{"formula": "stibnite Sb₂S₃", "expt.": "formation enthalpy = -151.7 kJ/mol (298 K, EMF of concentration cells)", "xc": "r2SCAN+rVV10", "ΔEf [eV atom⁻¹]": -0.32}
{"formula": "ScCoNiSn", "sg": "F4̄3m", "case": "(110) slab", "xc": "r2SCAN", "workfunction [eV]": 4.05}
{"formula": "Zr₃CBi", "sg": "Cmcm", "xc": "r2SCAN+rVV10", "computed VBM–CBM gap [eV]": 0.00}
{"formula": "TiW3", "sg": "Fm-3m", "xc": "PBEsol", "net spin moment [μB/atom]": 0.00}